[DFT (r2SCAN)] TaP (P-6m2), on the lattice of MoP: density of states N(E) averaged over approximately EF ± 0.2 eV = 0.140 states/eV per atom, orientationally averaged unscreened plasma frequency = 2.503 eV, unscreened plasma energy in the basal plane = 2.291 eV, Drude plasma energy ħω_p along the c axis = 2.881 eV, (ρλ)_avg over directions = 41.72 10⁻¹⁶ Ω m², (ρλ)_ab = 49.38 10⁻¹⁶ Ω m²
[PW91] ZnSiN2 (R3m): calculated band gap Eg = 0.8 eV
[DFT-PBEsol] body-centered cubic tantalum metal: theoretical density = 17.04 g/cc, mean NN distance = 2.840 angstrom, unit-cell edge length a = 3.279 angstrom, Ta-site bond length averaged over the 8 nearest neighbours = 2.840 angstrom [expt.: density = 16.66 g/cm³ (bcc, 298 K), a = 3.303 Å (bcc, 85 K, powder X-ray diffraction)]
[SCAN] LuNi2Ga2 (I4/mmm) (remark: doubtful: it includes the strain energy of another functional's geometry): E_f = -0.6 eV per atom